Simulation summary

## Ge$_2$SiC$_3$ in Cm, (010) surface, film 9.6 angstroms in thickness
SCAN results
calculated smallest direct gap: 0.428 eV

## Li2AuCd in Fm-3m, Ga substituting for Cd, 1 in 8
PET-MAD-S 1.6 (machine-learned potential) results
substitution energy: 0.06 eV

## B1 MgO, (110) surface, film 9.0 angstroms in thickness
MS2 results
remark: doubtful: it includes the strain energy of another functional's geometry
surface energy: 2.39 J/m2
expt.: MgO (Fm-3m): mean surface energy = 1 J/m² (298 K)

## WMo2ReSe8 in Imm2
GFN1-xTB (tight binding) results
remark: doubtful: it relaxed to a cell whose proportions differ from the given one's by over 8%
density of states within about 0.4 eV of the Fermi level: 0.243 states/eV per atom
shear modulus (Hill average): 22.64 GPa
Young's modulus (Hill average): 57.73 GPa
Poisson's ratio (Hill average): 0.275

## Cr2CGe MAX phase in P63/mmc
GGA-PBEsol results
lattice constant a: 2.900 Å
lattice constant c: 11.89 Å
expt.: a = 2.954, c = 12.107 Å (295 K, powder XRD)

## PtCoO2 in R-3m, (11-20) surface, 5.6 Å film
r²SCAN results
work function: 4.96 eV

## Ti$_4$CN$_3$ in R$\bar{3}$m, substitutional B impurity at the C site (B$_\text{C}$), substituted fraction x = 1/4
GGA-PBEsol results
substitution energy: 1.03 eV

## BeZn$_3$S$_3$Se in Cm
SevenNet-l3i5 (machine-learned potential) results
volume: 19.7 Å³/atom

## HfTaO$_4$ in P4/mmm
GGA-PBEsol results
lattice constant a: 3.557 Å
lattice constant c: 4.944 Å
density: 11.24 g/cm³
mean distance to the nearest neighbour: 2.153 Å
shortest distance between two atoms: 2.147 Å

## BiSbSeTe$_2$ in R3m
HSE06@PBE results
remark: doubtful: the gap is so narrow that the bands may be crossed or inverted
calculated smallest direct gap: 0.040 eV

## PbFCl in P63/mmc, (11-20) surface, 4.3 Å film
GGA-PBE results
ionization energy: 6.99 eV

## Co$_2$Cu in I4/mmm, (100) surface, film 6.4 angstroms in thickness
r²SCAN results
work function: 4.38 eV

## NbWS$_2$Se$_2$ in P$\bar{6}$m2
PBE+D3(BJ) results
formation energy: -0.85 eV/atom

## 3R-MoSSe in R3m
HSE results
calculated smallest direct gap: 2.119 eV

## rock-salt PbSe, (001) surface, film 18.5 angstroms in thickness
revPBE results
electron affinity: 3.39 eV
expt.: PbSe (Fm-3m): electron affinity = 4.2 eV

## Mg₃SSeTe(11-20) surface in P3m1, 4.3 Å slab
PBE0@PBE results
electron affinity: 2.60 eV

## Sc$_2$In$_2$AlN$_5$ in Imm2
GGA-PBE results
volume: 11.6 Å³/atom

## NbVN$_2$ in P3m1, (11$\bar{2}$0) surface, film 7.7 angstroms in thickness
WC results
calculated band gap: 0.00 eV

## InGaPAs in Pmm2, neutral P-on-As antisite, 32-atom cell
DFT-LDA results
calculated gap between filled and empty levels: 0.081 eV

## MoS$_2$, neutral Mo monovacancy (V$_\text{Mo}$) in a sheet, -2.4% in-plane biaxial strain, 36-atom supercell
GGA-PBE results
height between the outermost atoms: 3.180 Å
mean outward shift of the defect site's first shell of neighbours: 0.006 Å
largest shift of a host atom: 0.041 Å

## Hf$_2$ZrW$_3$N$_6$ in P3
PET-MAD-S 1.6 (machine-learned potential) results
bulk modulus: 283 GPa

## InCu$_3$O$_2$ in R$\bar{3}$m, (0001) surface, film 6.5 angstroms in thickness
PBE+D3 results
remark: doubtful: it includes the strain energy of another functional's geometry
surface energy: 0.38 J/m2

## RuCoNiPt$_2$Al$_5$ in Amm2
GGA-PBEsol results
density of states within about 0.4 eV of the Fermi level: 0.392 states/eV per atom
spin polarisation near the Fermi level: -4.91 %
largest spin moment on one atom: 0.748 μB

## TiPtNiAl3 in Amm2
EAM (force field) results
remark: doubtful: it relaxed to a cell whose proportions differ from the given one's by over 8%
lowest optical phonon at the zone centre (negative if imaginary): 100.7 cm⁻¹